Calculated properties

SnZnTe2 [P6_3mc]
functional: optPBE-vdW
volume: 35.5 Å³ per atom

Mg4Y6AlZn [P2/m], m/n superlattice, m = 1, n = 1
functional: DFT (PBEsol)
volume: 24.9 Å³ per atom

Hf2B [R-3m]
functional: MACE-MPA-0 (machine-learned potential)
volume: 16.2 Å³ per atom

L12 TiPd3
functional: DFT (PBEsol)
formation energy from the elements: -0.67 eV atom⁻¹
experimental value: TiPd3 (P63/mmc): formation enthalpy -260 kJ/mol

ordered Cr3Sn0.5Ge0.5 [P-6m2], m/n superlattice, m = 1, n = 1
functional: SCAN
average DOS within approximately ±0.4 eV of the Fermi level: 0.994 states/eV per atom

ordered Si0.5Ge0.5O2 [I-4], m/n superlattice, m = 1, n = 1
functional: optB88-vdW
computed VBM–CBM gap: 4.91 eV

KBaSb [P6_3/mmc]
functional: DFT (PBEsol)
C44: 16.46 GPa
Poisson's ratio (Hill): 0.258
longitudinal sound velocity vl (polycrystalline): 3.159 km/s
polycrystalline shear wave velocity: 1.803 km/s
ΘD (elastic): 178.4 K

LaMnGa [P4/nmm]
functional: DFT (PBEsol)
average DOS within approximately ±0.4 eV of the Fermi level: 1.028 states/eV per atom
electron spin polarization in an energy window around EF: -30.80 %
maximum site-projected spin moment: 2.543 μB

KInAs [C2/m]
functional: r2SCAN meta-GGA
volume: 31.2 Å³ per atom

TiCoGe [Pnma]
functional: HSE06 hybrid DFT
computed VBM–CBM gap: 0.00 eV

Mg2Y3Al [P-3m1]
functional: WC
average DOS within approximately ±0.4 eV of the Fermi level: 0.883 states/eV per atom

gallium antimonide (GaSb)
functional: HSEsol
computed VBM–CBM gap: 0.66 eV
experimental value: band gap 0.7 eV (ZnS type, 298 K)

Cr2HfZrTa2C6 [Pmn2_1], m/n superlattice, m = 2, n = 2
functional: r2SCAN meta-GGA
remark: not the ground state
average DOS within approximately ±0.4 eV of the Fermi level: 0.270 states/eV per atom
electron spin polarization in an energy window around EF: 38.51 %
maximum site-projected spin moment: 2.482 μB

Ti2Pd2SiGe [P2_1/m], m/n superlattice, m = 2, n = 2
functional: AM05
remark: doubtful: the average over energy may be far from the value at the Fermi level itself, and can even change the other way
average DOS within approximately ±0.4 eV of the Fermi level: 0.466 states/eV per atom

MnFeIr4Co2 [Pmmm], m/n superlattice, m = 1, n = 1
functional: SevenNet-0 (machine-learned potential)
formation energy from the elements: -0.05 eV atom⁻¹

Ti4GeC2P [P-6m2]
functional: DFT (PBEsol)
formation energy from the elements: -1.00 eV atom⁻¹

LaPtGaN [P4/nmm]
functional: DFT (PBEsol)
average DOS within approximately ±0.4 eV of the Fermi level: 0.330 states/eV per atom

ZrSnS2TeSe [Cc], m/n superlattice, m = 1, n = 1
functional: SevenNet-l3i5 (machine-learned potential)
bulk elastic modulus: 29 GPa

LaFeGe [P4/nmm]
functional: DFT-LDA
remark: doubtful: it includes the strain energy of another functional's geometry
formation energy from the elements: -0.58 eV atom⁻¹

bismuth niobate (BiNbO4) [Cmc2_1]
functional: HSE06 hybrid DFT
formation energy from the elements: -2.19 eV atom⁻¹

Co2SiGe [C2/m], 2 + 2 superlattice
functional: PET-OMat-S (machine-learned potential)
volume: 12.5 Å³ per atom

ordered Al0.5Ga0.5N [R3m], m/n superlattice, m = 1, n = 1
functional: DFT-LDA
Hill shear modulus: 117.9 GPa
Young's modulus (Voigt–Reuss–Hill average): 296.9 GPa
Poisson's ratio (Hill): 0.260
empirical Vickers hardness estimate: 17.80 GPa
longitudinal sound velocity vl (polycrystalline): 8.659 km/s
polycrystalline shear wave velocity: 4.935 km/s

MnNi2Pd2Cu3 [P4mm], m/n superlattice, m = 1, n = 1
functional: DFT-LDA
total magnetic moment per atom: 0.43 μB per atom

Nb2NiPt [Pmm2], m/n superlattice, m = 1, n = 1
functional: vdW-DF-cx
remark: doubtful: it includes the strain energy of another functional's geometry
formation energy from the elements: -0.39 eV atom⁻¹

scandium(III) selenide (Sc2Se3), atomically thin sheet, two stacked monolayers, same orientation, selenium above deeper-lying selenium
functional: HSE06+D3
unit cell dimension a: 3.858 angstrom
average distance from each atom to its closest neighbor: 2.647 angstrom
vertical height h between the lowest and highest atoms: 15.76 angstrom
vertical separation of the two layer centers: 9.528 angstrom

InCu [P6_3/mmc]
functional: DFT (PBEsol)
volume: 18.2 Å³ per atom

titanium mononitride (TiN)
functional: DFT (PBEsol)
formation energy from the elements: -1.96 eV atom⁻¹
experimental value: formation enthalpy -336 kJ/mol, or -1.74 eV/atom (NaCl type, 298 K)

Mo2CoNi [Pmm2]
functional: r2SCAN meta-GGA
formation energy from the elements: 0.09 eV atom⁻¹

MgCdY6Al4 [P4/mmm], m/n superlattice, m = 1, n = 1
functional: DFT-LDA
remark: doubtful: it includes the strain energy of another functional's geometry
formation energy from the elements: -0.39 eV atom⁻¹

NbMoCN [P-3m1], 2 + 2 superlattice
functional: TM
formation energy from the elements: -0.51 eV atom⁻¹

Fe4RbKSe4 [P4/mmm], m/n superlattice, m = 1, n = 1
functional: SOGGA
remark: doubtful: it includes the strain energy of another functional's geometry
formation energy from the elements: -0.46 eV atom⁻¹

VSnO4 [Cmmm], m/n superlattice, m = 1, n = 1
functional: HSE06 hybrid DFT
remark: doubtful: it includes the strain energy of another functional's geometry
formation energy from the elements: -2.11 eV atom⁻¹